Calculated properties

Calculations on triclinic C8H7BrO2Ru (space group P-1) (at 6 GPa) with DFT-LDA yield a cell volume per atom of 9 Å³/atom. Experiment gives C8H7BrO2Ru (P-1) at ambient pressure a volume of 12.71 Å³/atom (298 K, diffraction).

Calculations on monoclinic C4H6O4 (space group P2_1/c) with r2SCAN+D3(BJ) yield a cell volume per atom of 9 Å³/atom. Experimentally, C4H6O4 (P21/c) has a volume of 9.83 Å³/atom (200 K, diffraction).

Calculations on tetragonal Ca2MgPt4Ge3 (space group P-4m2) with rev-vdW-DF2 yield a cell volume per atom of 19 Å³/atom.

Calculations on cubic Ga (space group Fm-3m) with r2SCAN+D3(BJ) yield a cell volume per atom of 17 Å³/atom. As measured, Ga (Cmcm) has a volume of 18.68 Å³/atom (257 K, diffraction).

Calculations on CoMoIrRh (space group Pmmm) with r2SCAN meta-GGA yield a cell volume per atom of 13 Å³/atom.

Calculations on NaBaTiBiO6 (space group F-43m) with DFT (PBEsol) yield a cell volume per atom of 13 Å³/atom.

Calculations on monoclinic Ag2Sb2MnSe6 (space group C2/m) with DFT (PBEsol) yield a cell volume per atom of 23 Å³/atom.

With SevenNet-0 (machine-learned potential), we obtain for monoclinic In3AlP2As2 (space group Cm) a cell volume per atom of 26 Å³/atom.

With SOGGA, we obtain for Rb2SiSb2 (space group Ibam) (+0.5% biaxial strain in the (010) plane) a cell volume per atom of 38 Å³/atom.

Calculations on monoclinic RhAgP2O8 (space group C2/m) (+2% biaxial strain in the (001) plane) with r2SCAN meta-GGA yield a cell volume per atom of 12 Å³/atom.

Calculations on Hf2Cu2AlSiAs2 (space group P-4m2) with r2SCAN meta-GGA yield a cell volume per atom of 16 Å³/atom.

With WC, we obtain for AuSbAs (space group P213) a cell volume per atom of 23 Å³/atom.